Simulation summary

| Compound | Space group | System | measured | Theory | Result |
|---|---|---|---|---|---|
| W2N3H | P6_3/mmc | - | - | rev-vdW-DF2 | magnetic moment 0.0 Bohr magnetons per atom |
| Cs2Pt3Se4 | Fmmm | - | - | r2SCAN+rVV10 | magnetic moment 0.0 Bohr magnetons per atom |
| RbNaBaH4 | I4mm | - | - | rev-vdW-DF2 | density 3.19 g/cm3; energy relative to competing phases 9 meV per atom |
| ThAgTl | P6_3mc | - | - | GGA-PBEsol | density 12.17 g/cm3; density of states at the Fermi level 0.49 per eV per atom |
| Sr(N3)2 (strontium diazide) | Fddd | compare: mixture | formation enthalpy 8.8 kJ/mol (298 K) | RPBE | volume V from the Hammer–Hansen–Nørskov functional (RPBE) 16.71 Å³/atom; RPBE formation energy -0.031 eV per atom |
| HgAlS2 | Pbam | - | - | a fit to the RPA's screening (on r2SCAN's bands) | inverse screening length 1.22 Å⁻¹ |
| PbV2O6 (lead(II) metavanadate) | P-31m | - | PbV2O6 (Pnma): band gap 2.6 eV | HSE | calculated band-gap energy 1.1 eV |
| Cu3In3Te4I4 | P-4 | - | - | r2SCAN+rVV10 | m*_DOS,e 0.16 m_e; m*_e along the lightest axis 0.15 m_e; largest principal value of the conduction-band effective mass tensor 0.23 m_e; energy separation to the next conduction band at the CBM 0.48 eV; density of states effective mass of holes m_dh 2.01 m_e; m_h* along the lightest direction 0.62 m_e |
| BaRu2Ge2 | Fddd | - | - | r²SCAN | mean absorption cross section per unit volume of a small sphere in water at wavelengths from 700 to 1350 nm 6.4 μm² per μm³; mean absorption cross section per unit volume of a small sphere in water at wavelengths from 400 to 700 nm 17.5 μm² per μm³ |
| PbBr2 (lead dibromide) | P2_1/m | - | PbBr2 (Pnma): formation enthalpy -278.7 kJ/mol (standard enthalpy quoted from a thermochemical table) | r²SCAN | formation enthalpy -1.1 eV per atom |
| Mg2CdAs2 | P-3m1 | - | - | HSE | calculated band-gap energy 0.8 eV |
| In4NbMoS4 | Pm | - | - | rev-vdW-DF2 | density 5.89 g/cm3; density of states at the Fermi level 0.31 per eV per atom |
| ReO2I2 | I4/mmm | - | - | GGA-PBEsol | logarithmic average phonon frequency ω_log 10.0 meV; London magnetic penetration depth of the defect-free crystal 65 nm; superconducting coherence length in the clean limit 74 nm; superconducting gap variation over the Fermi surface 80 %; λ × mean-squared phonon energy 595 meV² |
| L12 Pt3Pb | Pm-3m | - | - | r2SCANh | magnetic moment 0.0 Bohr magnetons per atom |
| ThBiPo | P4/nmm | - | - | r2SCAN+rVV10 | density 11.06 g/cm3; energy relative to competing phases -17 meV per atom; cohesive energy 4.68 eV per atom; density of states at the Fermi level 0.42 per eV per atom |
| Ca(SCN)2 | P21/c | - | - | r²SCAN | magnetic moment 0.0 Bohr magnetons per atom |